formula, space group, system, experiment, functional, computed lowest direct band-gap energy E_dir [eV]
indium monophosphide (InP), -, "(110)-cut slab, about 10 Å thick, with N for the outermost P", -, HSE06@PBE, 0.224
monoclinic HfS4Zr, #12, "2D sheet, 1 layer", -, PBE+D3(BJ), 1.122
rhombohedral AsSbSnZn, #160, "(11-20)-oriented surface, 4.3 Å film", -, DFT (PBEsol), 0.978
orthorhombic barium difluoride, #62, -, BaF2 (Fm-3m): smallest direct gap = 11.0 eV (far-UV reflectance), HSE03, 8.699
alpha-cristobalite SiO2, P41212, "(001) surface, 7.0 Å film", "bulk SiO2 (P42/mnm): optical gap = 8.75 eV (single crystal, 290 K, optical absorption threshold)", DFT (PBEsol), 3.575
chalcopyrite zinc tin diarsenide, -, "(110)-oriented surface, 4.1 Å film", "bulk ZnSnAs2 (I-42d): band gap = 0.7 eV (polycrystal, thermal gap from Arrhenius slope of high-temperature conductivity)", DFT (PBEsol), 1.218
cubic CaH6OsSr, #216, "(110)-oriented surface, 10.4 Å film", -, HSE06@PBE, 3.054
wurtzite ZnO, P63mc, "(10-10) surface, 5.6 Å film", bulk ZnO (P63mc): band gap = 3.2 eV (bulk), DFT (PBE), 1.306
monoclinic aluminium trichloride (AlCl3), #12, "2D sheet, 3 layers", -, HSE06 hybrid DFT, 6.759
tetragonal AlAs5In4, #119, "(100)-oriented surface, 6.4 Å film", -, r2SCAN meta-GGA, 1.004
orthorhombic scandium orthotantalate (ScTaO4), #65, "(100)-oriented surface, 13.3 Å film", -, PBE0, 3.657
SnHfO3, R-3, "sheet, 1 layer", -, DFT-LDA, 3.800
monoclinic AsSSbTe2, #12, -, -, PBE0@PBE, 1.335
Zn3S2Se, Imm2, "(100) surface, 7.7 Å film", -, PBE0@PBE, 4.196
α-molybdenum(IV) telluride, -, "2D sheet, 1 layer", "MoTe2 (P63/mmc): smallest direct gap = 1.06 eV (roughly, as the A exciton's energy, at an unstated temperature, by spectroscopic ellipsometry, on exfoliated multilayer flakes)", r²SCAN+rVV10, 1.173
orthorhombic Ge2N2O, #36, "(010)-oriented surface, 5.8 Å film", -, HSE06 hybrid DFT, 2.757